DFT results

W$_2$NiAl$_3$ (#166), -4.5% strain applied along the [0001] axis by rev-vdW-DF2 -> volume 13 Å³/atom
InTiGa$_2$ (#123) by MS2 -> density of states within about 0.2 eV of the Fermi level 0.568 states/eV per atom, mean Fermi velocity 5.461 10⁵ m/s
CaInGeH (#156) by HSE06 hybrid DFT -> computed smallest direct gap 1.577 eV, hole mass (harmonic mean over directions) 0.573 m_e
Au$_3$InSb (#187) by HSE06 hybrid DFT -> lowest optical phonon at the zone centre (negative if imaginary) -43.98 cm⁻¹
Hf2NbC2 (R-3m) by HSEsol -> computed band gap 0.0 eV
PdCu$_2$ (#12) by r2SCAN meta-GGA -> lattice constant a 8.022 Å, lattice constant b 3.790 Å, lattice constant c 5.193 Å, density 10.18 g/cm³, mean distance to the nearest neighbour 2.559 Å, β of the conventional cell 105.2 °
CdBeSSe (#31), (001) biaxial strain, ε = +2.4% by HSE06 hybrid DFT -> computed smallest direct gap 2.913 eV
potassium sulfhydrate (#11), (001) biaxial strain, ε = +1.2% by DFT-LDA (remark: doubtful: it relaxed to a cell whose proportions differ from the given one's by over 8%) -> energy relative to the unstrained cell 0.940 meV/atom, mean in-plane stress, positive in tension 0.594 GPa
Zr$_3$TiS$_8$ (#1) by HSE06 hybrid DFT (remark: doubtful: it includes the strain energy of another functional's geometry) -> energy of mixing from TiS2 and ZrS2 in the P21/c structure 13.99 meV/atom
Ga$_4$PAsSb$_2$ (#25), -1.5% strain applied along the [010] axis by DFT-LDA -> energy relative to the unstrained cell 1.687 meV/atom, uniaxial stress, positive in tension -1.430 GPa
NaGeH (P21/m) by OFR2 -> formation energy -0.1 eV/atom
Ti$_4$AlO$_2$S (#187) by DFT-LDA -> formation energy -1.9 eV/atom
Mg3Zr4Al (P4/mmm) by mBEEF -> computed band gap 0.0 eV
CaCd$_3$O$_4$ (#221) by r²SCAN+D3(BJ) -> volume 13 Å³/atom
CuMgZnAlS4 (I-4) by DFT-LDA -> hole mass (harmonic mean over directions) 0.727 m_e
Mn$_6$N (#162), (0001) biaxial strain, ε = -0.8% by DFT (PBEsol) -> density of states within about 0.2 eV of the Fermi level 1.048 states/eV per atom, energy relative to the unstrained cell 2.141 meV/atom, mean in-plane stress, positive in tension -4.530 GPa
Mg$_2$Ga$_2$Se$_3$Te$_2$ (#164), lattice fixed to that of Mg$_2$Al$_2$Se$_3$Te$_2$ by rev-vdW-DF2 -> computed band gap 1.0 eV
LiZrIrNi (F-43m) by PBEsol+DMFT -> computed band gap 0.0 eV
ScIn$_3$ (#139) by r²SCAN+SOC -> volume 23 Å³/atom [observed: ScIn3 (Pm-3m): volume 22.18 Å³/atom (diffraction)]
Ba$_2$AuO$_2$Br (#166) by HSE06 hybrid DFT (remark: doubtful) -> hole mass (harmonic mean over directions) 4.360 m_e
K$_2$FBr (#166) by DFT (PBEsol) -> formation energy -2.2 eV/atom
δ-Ni$_2$Al$_3$ (#164) by EAM (force field) -> volume 16 Å³/atom
sodium tin tribromide (#36), (010) biaxial strain, ε = +1.5% by LC-ωPBE -> computed band gap 7.4 eV
lanthanum(II) bromide (#160), (0001) biaxial strain, ε = +2.4% by vdW-DF3-opt1 -> volume 33 Å³/atom [observed: unstrained LaBr2 (P63/mmc): volume 33.71 Å³/atom (diffraction)]